Simulation summary

InGaAl2N4 (space group P-42c), Mg substituting for In, 1 in 4 by hybrid DFT (HSE06) -> theoretical widest gap near the Fermi level 2.743 eV, theoretical gap between filled and empty levels 0.000 eV, net spin moment of the cell 1 μB, largest spin moment on one atom 0.212 μB
alpha-TcCl3, Se_Cl (site 2 of 3), 1-in-18 replacement by DD-PBE0 (remark: doubtful: the cells may be in different spin or electronic states, so their differences needn't come from the stated change) -> theoretical widest gap near the Fermi level 1.501 eV, theoretical gap between filled and empty levels 1.501 eV
AgNCO (space group Cmcm), Na substituting for Ag, 12.5% Na by DD-r²SCANH -> theoretical widest gap near the Fermi level 4.554 eV, theoretical gap between filled and empty levels 4.554 eV; vs measured: undoped AgNCO (Cmcm): optical gap 4.0 eV (optical)
Al2Ga4N5P (space group R3), neutral P_Al (site 2 of 2), simulation box of 24 atoms by evGW0@r²SCAN -> theoretical widest gap near the Fermi level 1.485 eV, theoretical gap between filled and empty levels 1.485 eV
Sn2NiRuTa2 (space group I-42d), Os_Ru, 1-in-4 replacement by hybrid DFT (HSE06) -> theoretical widest gap near the Fermi level 0.638 eV, theoretical gap between filled and empty levels 0.638 eV
Sr6Cd4GeP7 (space group C2/m), close pair by hybrid DFT (HSE06) -> theoretical widest gap near the Fermi level 0.267 eV, theoretical gap between filled and empty levels 0.267 eV
VAlSrO5 (space group C2/c), neutral vanadium on the strontium site, simulation box of 32 atoms by DD-RSH-CAM -> theoretical widest gap near the Fermi level 4.334 eV, theoretical gap between filled and empty levels 4.334 eV, net spin moment of the cell 3 μB, largest spin moment on one atom 2.384 μB
Ta2O5 (space group Pmmn), Pt_Ta, x_Pt = 12.5% by DFT (LDA) -> theoretical widest gap near the Fermi level 1.043 eV, theoretical gap between filled and empty levels 0.000 eV; vs measured: undoped Ta2O5 (phase not stated): band gap 4.2 eV (300 K)
In8TeS3Se4 (space group Pm) by HSE06+D3(BJ) -> theoretical widest gap near the Fermi level 1.330 eV, theoretical gap between filled and empty levels 1.330 eV
delafossite CuScO2 (space group R-3m), Pt_Cu, 1-in-7 replacement by hybrid DFT (HSE06) (remark: doubtful: a missing or small moment may come from starting with too little spin, or none) -> theoretical widest gap near the Fermi level 2.678 eV, theoretical gap between filled and empty levels 0.000 eV; vs measured: undoped CuScO2 (3-layer polytype, R-3m): optical gap 3.88 eV (powder, UV-vis absorption spectra)
Al2Si2O7 (space group P2_1/c), neutral V_O (site 3 of 4), simulation box of 44 atoms by r²SCANh -> theoretical widest gap near the Fermi level 6.158 eV, theoretical gap between filled and empty levels 6.158 eV
GeSi11 (space group C222), Sn_Ge, 1-in-4 replacement by GFN1-xTB (tight binding) -> theoretical widest gap near the Fermi level 0.375 eV, theoretical gap between filled and empty levels 0.375 eV
ReTl2Cl6 (space group Fm-3m), Br_Cl, 1-in-24 replacement by hybrid DFT (HSE06) (remark: not the ground state) -> theoretical widest gap near the Fermi level 2.654 eV, theoretical gap between filled and empty levels 2.654 eV, net spin moment of the cell 12 μB, largest spin moment on one atom 2.101 μB
CrScNa2Se4 (space group P2/m), neutral V_Na (site 2 of 2), simulation box of 32 atoms by DFT (r2SCAN) (remark: doubtful: the moment doesn't fit the electron count, so bands are partly filled on this k-mesh) -> theoretical widest gap near the Fermi level 0.849 eV, theoretical gap between filled and empty levels 0.000 eV
MoZrSe4, As_Se (next to 2 Mo and 1 Zr) in a sheet, 1-in-24 replacement by hybrid DFT (HSE06) (remark: doubtful: a missing or small moment may come from starting with too little spin, or none) -> theoretical widest gap near the Fermi level 0.591 eV, theoretical gap between filled and empty levels 0.000 eV
Cd2MgCl6, neutral V_Cl (next to 3 Cd) in a sheet, simulation box of 27 atoms by HSEsol -> theoretical widest gap near the Fermi level 2.820 eV, theoretical gap between filled and empty levels 1.216 eV, net spin moment of the cell 1 μB, largest spin moment on one atom 0.125 μB